First-principles data

| compound | symmetry | system | measured | theory | remark | result |
|---|---|---|---|---|---|---|
| hexagonal O3 Sn1 Zr2 | P-6m2 | on the lattice of Zr2PbO3 | - | r2SCAN | - | density of states within about 0.2 eV of the Fermi level 0.567 states/eV per atom |
| cubic TlMnF3 (thallium manganese fluoride) | Pm-3m | +2.25% uniaxial strain along [001] | - | PBE | - | magnetic moment 0.00 μB/atom |
| monoclinic Mo2 S3 Se5 W2 | Pm | -2.4% biaxial strain in the (001) plane | - | PBE+D3(BJ) | - | longest distance from W to its first shell of neighbours 2.525 Å; strain normal to the (001) plane 0.910 % |
| rhombohedral Fe6 V7 | R-3m | on the lattice of Ta7Fe6 | - | PBEsol | doubtful | mean distance to the nearest neighbour 2.532 Å; mean distance from the V site to its first shell of neighbours 2.832 Å |
| CsRbSnF6 | P3m1 | - | - | LDA | - | formation energy -2.90 eV/atom |
| Ni3Fe | I4/mmm | - | Ni3Fe (Pm-3m): volume 11.14 Å³/atom (diffraction) | MACE-MPA-0 (machine-learned potential) | - | volume 11.2 Å³/atom |
| black arsenic | - | - | volume 22.13 Å³/atom (diffraction) | PBE+D3(BJ) | - | volume 21.7 Å³/atom |
| cubic Ag2 Cd1 Mg1 | Fm-3m | - | - | MACE-MPA-0 (machine-learned potential) | - | bulk modulus 64 GPa |
| Na2TeCl3Br3 | R3m | - | - | HSE03 | - | calculated band gap 2.61 eV |
| cubic Ba2 O6 Ti1 Zr1 | Fm-3m | +3% uniaxial strain along [001], other dimensions held | - | LDA | doubtful | hole mass (harmonic mean over directions) 1.222 m_e |
| cubic La1 Pd3 Se4 | Pm-3n | - | - | PET-MAD-S 1.6 (machine-learned potential) | - | formation energy -0.99 eV/atom |
| rhombohedral ScAlO3 (scandium aluminate) | R32 | - | - | SevenNet-l3i5+D3(BJ) (machine-learned potential) | without LO-TO splitting | highest zone-center phonon 685 cm-1 |